Computed values

## Ir2Pd intermetallic [I4/mmm, no. 139], ε_[001] = -3%, uniaxial
PET-MAD-S 1.6 (machine-learned potential) results
remark: without LO-TO splitting
maximum zone-center phonon frequency (no LO-TO splitting): 202 1/cm

## InAlCdO4 (indium aluminum cadmium oxide) [R3m, no. 160]
PBE results
m_h* (harmonic average over directions): 2.989 m_0

## Ga6PAs5 [P3m1], +1.2% biaxial strain in the (10-10) plane
PBE0@PBE results
computed electronic band gap: 1.79 eV

## PbSnPSb [R3m, no. 160]
PBE+D3(BJ) results
electron effective mass m*: 0.36 m_0

## Gd8CoHg3 [P63mc]
PBE+U results
ΔE_f: -0.28 eV/atom

## InGa2P3 [P3m1]
PBE results
lowest zone-center optical phonon frequency (negative if imaginary): 57.21 1/cm

## Y2Cl3 (yttrium chloride) [C2/m, no. 12], biaxially strained by +2.4% in the (001) plane
PBE results
remark: doubtful
m_h* (harmonic average over directions): 3.036 m_0

## Ca2Si [Fm-3m]
SevenNet-l3i5 (machine-learned potential) results
ΔE_f: -0.43 eV/atom
lab value: Ca2Si (Pnma): formation enthalpy = -168 kJ/mol (powder, 298 K, Knudsen effusion mass spectrometry and microbalance)

## Ti2Nb2CoRu3 intermetallic [Fmmm, no. 69], biaxially strained by -2.25% in the (100) plane
rev-vdW-DF2 results
remark: doubtful
density of states N(E) averaged over approximately E_F ± 0.2 eV: 1.118 states/eV per atom

## InSe (indium selenide), two-dimensional crystal
PBE results
computed smallest valence-to-conduction band gap at the same k-point: 1.463 eV

## Y6InGaC2 [Fm-3m], on the lattice of Y6AlGaC2
PBEsol results
shear modulus (VRH average): 68.31 GPa
polycrystalline Young's modulus (Hill): 162.2 GPa
elastic stiffness c11: 188.7 GPa
elastic stiffness c12: 35.15 GPa
elastic stiffness c44: 63.17 GPa
polycrystalline Poisson's ratio ν (Hill average): 0.187

## ordered In0.5Ga0.5Sb0.75P0.25 [R3m, no. 160]
PBE results
mean atomic volume: 30.8 Å³ per atom

## 2H-CuInO2 [P63/mmc, no. 194], biaxially strained by -0.8% in the (11-20) plane
PBE results
lattice parameter a: 3.347 angstrom
unit-cell edge length c: 11.59 angstrom
theoretical density: 6.166 g/cm3
⟨d_NN⟩: 1.931 angstrom
min. O–1NN distance: 1.842 angstrom
distance from oxygen to the furthest atom in its first coordination sphere: 1.842 angstrom

## Ga6Te3Se2S, sheet, +2% biaxial strain in its plane
HSE06@PBE results
remark: doubtful
electron affinity: 4.06 eV

## Ge2InScTe5 [P-3m1, no. 164]
LDA results
ΔE_f: -0.45 eV/atom

## ordered Sc0.5Ga0.5N [P4/mmm, no. 123], under 6 GPa
SevenNet-0 (machine-learned potential) results
remark: without LO-TO splitting
maximum zone-center phonon frequency (no LO-TO splitting): 620 1/cm